Simulation summary

According to rVV10, RuTi2 in P-3m1 has a net spin moment of 0.27 μ_B/atom.

According to r2SCAN, In4Mn8TiTa3 in Pm-3m (remark: doubtful) has a net spin moment of 1.38 μ_B/atom.

At the PBEsol level, GaInRh4Fe2 in P4/mmm shows a net spin moment of 1.04 μ_B/atom.

At the MN15-L level, HfCrNaTe4 in Cm (ferromagnetic) shows a net spin moment of 0.43 μ_B/atom.

According to PBEsol+SOC, CuCoIrTi in F-43m has a net spin moment of 0.14 μ_B/atom.

According to HSE06, anti-ThCr2Si2-type BiGd2O2 (under +4.5% shear between [001] and [100]) has a net spin moment of 2.80 μ_B/atom.

According to LAK, AlIrBaO6 in P-31m has a net spin moment of 0.03 μ_B/atom.

At the HSE06 level, ZnCeGe in P6_3/mmc shows a net spin moment of 0.50 μ_B/atom.

At the HSE06 level, VMg2O3 in Immm (uniaxial strain ε = -1% along [010]) shows a net spin moment of 0.00 μ_B/atom.

According to optB86b-vdW, FeCr2S4 (iron thiochromite) in Fd-3m (remark: not the ground state) has a net spin moment of 1.31 μ_B/atom. In experiments on it, the net moment is 0.269 μB/atom (at 4.2 K, by magnetometry, on a single crystal).

At the PBEsol+SOC level, CoMnB2 in Pmc2_1 shows a net spin moment of 0.48 μ_B/atom. Measurements on Co0.5Mn0.5B (alloy, Pnma) find a saturation moment per atom of 0.4245 μB (VSM).

According to r²SCAN0, C14H10Br4FeS9 in P-1 has a net spin moment of 0.13 μ_B/atom.

At the PBEsol level, Co5Ge3 in Cmmm ((010)-plane biaxial strain: +2.4%, cell clamped out of plane) shows a net spin moment of 0.11 μ_B/atom.

At the PBEsol level, L10 NiPt in P4/mmm (+1.5% shear strain between [001] and [100]) shows a net spin moment of 0.47 μ_B/atom. Experimentally, unstrained NiPt (disordered, Fm-3m) has a saturation moment per atom of 0.25 μB (disordered, vibrating sample magnetometer).

According to vdW-DF2, CoLaBa2O6 in Fm-3m has a net spin moment of 0.20 μ_B/atom.

According to PBEsol, Ni3Fe2Ge in P-3m1 has a net spin moment of 0.97 μ_B/atom.

At the r2SCAN level, SnMnTlKI6 in R3 shows a net spin moment of 0.50 μ_B/atom.

According to r2SCAN, Cu5AgNi2 in C2/m (under biaxial strain of -2% in the (010) plane) has a net spin moment of 0.09 μ_B/atom.

According to rVV10, CuPt4CoRu2 in P4/mmm (under biaxial strain of -0.5% in the (001) plane) has a net spin moment of 0.56 μ_B/atom.

At the AM05 level, PtCo4Si5 in P4/m shows a net spin moment of 0.10 μ_B/atom.

At the HSE06 level, Ni2Fe2Co3 in Imm2 (at 15 gigapascals) shows a net spin moment of 1.81 μ_B/atom.

According to PBEsol, Cu8Pd2CoMn in I4mm (lattice parameters set to MnCoPd2Ni8 values) has a net spin moment of 0.42 μ_B/atom.

At the SOGGA level, CrPt2 in Cmcm shows a net spin moment of 0.84 μ_B/atom.

At the r²SCAN+D3(BJ)-ATM level, Ti2W3O12 in Pbcn (on the lattice of In2W3O12) shows a net spin moment of 0.12 μ_B/atom.